r²SCAN run on hexagonal scandium platinum silicide (ScPtSi) in P-62m finished: average volume per atom = 16.6 Å³ per atom
r²SCAN run on hexagonal La5Sb3As in P6_3/mcm finished: average volume per atom = 31.4 Å³ per atom
r²SCAN run on layered perovskite Li2La2Ti3O10 finished: magnetization M = 0.00 Bohr magnetons per atom
r²SCAN run on rhombohedral uranium zirconium nitride (UZrN2) in R-3m finished: maximum local moment m_max = 1.64 Bohr magnetons, saturation magnetisation μ_0M_s = 0.46 T, Fermi-level spin polarization magnitude = 11 %, energy by which FM order is favored over the best competing order = 13 meV per magnetic atom
r²SCAN run on Ti2ZnC MAX phase finished: modulus of rigidity = 75 GPa, tensile modulus = 190 GPa
GGA-PBE run on orthorhombic thorium diselenide in Pnma finished: magnetization M = 0.00 Bohr magnetons per atom
r²SCAN run on perovskite potassium nickel trifluoride in Pm-3m finished: average volume per atom = 12.9 Å³ per atom
r²SCAN run on Ca2Hg3Tl3 in Pn-3m finished: average volume per atom = 26.3 Å³ per atom
GGA-PBE run on tetragonal zirconium silicon sulfide in P4/nmm finished: average volume per atom = 17.1 Å³ per atom; vs observed: volume = 16.95 Å³/atom (diffraction)
r²SCAN run on trigonal Fe-Ru-Rh compound Fe3RuRh2 in P-3m1 finished: formation energy per atom = -0.16 eV/atom
HSE run on tetragonal BiHgOBr in P4/nmm finished: computed minimum direct band gap = 1.04 eV
r²SCAN+rVV10 run on orthorhombic iron selenide in Pnma finished: mass density = 6.68 g/cm^3, energy relative to competing phases = 89 meV per atom, E_coh per atom = 4.11 eV/atom, Fermi-level density of states = 0.11 per eV per atom; vs observed: FeSe (P4/nmm): density = 6.7 g/cm³ (300 K), cohesive energy = 707 kJ/mol, or 3.66 eV per atom (heats of formation)
a test of r²SCAN+U's magnetic order (no splitting calculated) run on monoclinic iron vanadium oxide (Fe2VO5) in C2/c finished: HSE06 mean altermagnetic band splitting = 0.000 eV
r²SCAN run on monoclinic La2MgBe2Si2O10 in P2_1/c finished: ε_elec from r2SCAN = 3.33
r²SCANh run on Ba2BiTaO6 in C2/m finished: formation energy per atom = -2.76 eV/atom
GGA-PBE run on cubic Ba-Pt compound BaPt in Pm-3m finished: computed bandgap energy = 0.00 eV
r²SCAN+U run on orthorhombic cobalt(III) phosphate in Cmcm finished: magnetization M = 0.00 Bohr magnetons per atom
r²SCAN run on hexagonal uranium iridium indium hydride (U3Ir3In3H2) in P-62m finished: computed bandgap energy = 0.00 eV
r²SCAN run on triclinic Ca-Ni-Zn compound Ca5NiZn4 in P-1 finished: average volume per atom = 25.3 Å³ per atom
r²SCAN run on tetragonal strontium hydride fluoride in P4/nmm finished: average volume per atom = 15.9 Å³ per atom
r²SCANh run on monoclinic BaGe2Se2S3 in C2 finished: computed minimum direct band gap = 3.19 eV, mass density = 4.11 g/cm^3
GGA-PBE run on chalcopyrite silver indium selenide finished: average volume per atom = 28.9 Å³ per atom; vs observed: volume = 27.27 Å³/atom (diffraction)
r²SCAN+rVV10 run on kagome CsTi3Bi5 finished: bulk modulus K = 32 GPa
r²SCAN run on cubic cobalt beryllium silicide (Co4Be3Si) in Im-3m finished: formation energy per atom = -0.36 eV/atom
an estimate of Ce³⁺'s light (PBEsol ΔSCF and a learned potential's force constants, scaled to measurement) run on calcite lutetium borate finished: estimated photon energy of 5d → 4f emission from trivalent cerium = 3.61 eV
r²SCAN+U run on Rb2NaMnO4 in P21/m finished: computed bandgap energy = 2.22 eV
r²SCAN+rVV10 run on cubic rubidium barium antimonide (RbBaSb) in F-43m finished: average volume per atom = 48.4 Å³ per atom
r²SCAN+rVV10 run on V2OTe2 in I4/mmm finished: average volume per atom = 21.3 Å³ per atom
GGA-PBE run on monoclinic silver magnesium hafnium oxide (Ag2MgHfO4) in C2/m finished: magnetization M = 0.00 Bohr magnetons per atom
r²SCAN run on tetragonal V2CoB2H in P4/mbm finished: mass density = 6.37 g/cm^3, energy relative to competing phases = 56 meV per atom, E_coh per atom = 5.35 eV/atom, Fermi-level density of states = 0.35 per eV per atom
GGA-PBE run on FeNbO4 in C2/m finished: maximum local moment m_max = 3.59 Bohr magnetons, saturation magnetisation μ_0M_s = 0.00 T, energy by which FM order is favored over the best competing order = -201 meV per magnetic atom
HSE run on Li2CdO2 in Fdd2 finished: computed bandgap energy = 3.24 eV